DFT results

Task: estimate the PBEsol+D3(BJ) result for KCd4Sb3 (P4/mmm).
Answer: atomic volume 27.7 Å³/atom

Q: What does PET-OMat-S (machine-learned potential) give for anatase-type ZrO2 (I41/amd) (+2.4% biaxial strain in the (110) plane)?
A: The atomic volume is 14.8 Å³/atom.
When unstrained ZrO2 (P21/c) is measured, the volume is 11.72 Å³/atom (diffraction).

Task: estimate the r2SCAN meta-GGA result for AuRb<sub>3</sub>Br<sub>2</sub> (I4/mmm).
Answer: atomic volume 41.8 Å³/atom

Q: What does r2SCAN+rVV10 give for CoZrMg (Cmcm) (at 6 GPa)?
A: The atomic volume is 17.0 Å³/atom.

Q: What does DFT (PBEsol) give for Cu<sub>3</sub>CsS<sub>2</sub> (C2/m)?
A: The atomic volume is 18.8 Å³/atom.

Q: What does r2SCAN+rVV10 give for Ba2Sc2AsP (Imma)?
A: The atomic volume is 32.5 Å³/atom.

Q: What does r2SCAN meta-GGA give for AgLaBaS<sub>3</sub> (Cmcm) (+3% uniaxial strain along [001])?
A: The atomic volume is 26.8 Å³/atom.

Task: estimate the revTPSS result for MAX-phase V<sub>2</sub>CGe (at 9 GPa).
Answer: atomic volume 11.1 Å³/atom

Task: estimate the r2SCAN meta-GGA result for Co<sub>2</sub>NiSiGe (P-6m2) (at 12 GPa).
Answer: atomic volume 11.4 Å³/atom

Q: What does DFT-LDA give for Sn<sub>3</sub>CdPb<sub>2</sub>S<sub>6</sub> (C2/m)?
A: The atomic volume is 23.5 Å³/atom.

Q: What does MACE-MPA-0 (machine-learned potential) give for Na2PbHgCl6 (R3) (-0.75% uniaxial strain along [1-100])?
A: The atomic volume is 28.1 Å³/atom.

Task: estimate the DFT (PBEsol) result for BeCN<sub>2</sub> (I-4m2) (+2% uniaxial strain along [001]).
Answer: atomic volume 9.5 Å³/atom

Q: What does HSE12s give for SnLiCo<sub>2</sub> (Fm-3m) (remark: doubtful: a missing or small moment may come from starting with too little spin, or none)?
A: The atomic volume is 12.4 Å³/atom.

Task: estimate the DFT (PBEsol) result for Zn<sub>5</sub>Ag (P-62m).
Answer: atomic volume 14.3 Å³/atom

Task: estimate the SevenNet-l3i5 (machine-learned potential) result for FeZn5 (R32) (remark: not the ground state).
Answer: atomic volume 14.0 Å³/atom

Q: What does r2SCAN meta-GGA give for Zn<sub>2</sub>SnCdTe<sub>4</sub> (I-4)?
A: The atomic volume is 34.1 Å³/atom.

Q: What does r2SCAN+D3(BJ)-ATM give for NbGaBa<sub>2</sub>O<sub>6</sub> (Fm-3m)?
A: The atomic volume is 13.0 Å³/atom.

Task: estimate the TM result for Tl<sub>3</sub>YLa<sub>2</sub>S<sub>3</sub>TeSe<sub>2</sub> (P1).
Answer: atomic volume 29.9 Å³/atom

Q: What does DFT-LDA give for In<sub>4</sub>S<sub>3</sub>SeTe<sub>2</sub> (R3m)?
A: The atomic volume is 24.4 Å³/atom.

Q: What does PET-OMAD-S (machine-learned potential) give for NaAg3ZrSe4 (P-43m) (-2% biaxial strain in the (111) plane)?
A: The atomic volume is 26.5 Å³/atom.

Q: What does DFT (PBEsol) give for IrLiRb<sub>2</sub>Br<sub>6</sub> (P-3m1) (+1.2% biaxial strain in the (11-20) plane)?
A: The atomic volume is 30.1 Å³/atom.

Task: estimate the optPBE-vdW result for HgNa<sub>3</sub>F<sub>6</sub> (R3).
Answer: atomic volume 15.0 Å³/atom

Task: estimate the DFT (PBEsol) result for Pb<sub>2</sub>AgLiBr<sub>6</sub> (R3).
Answer: atomic volume 29.7 Å³/atom

Q: What does TM give for Hf2RuPd (Fm-3m)?
A: The atomic volume is 17.2 Å³/atom.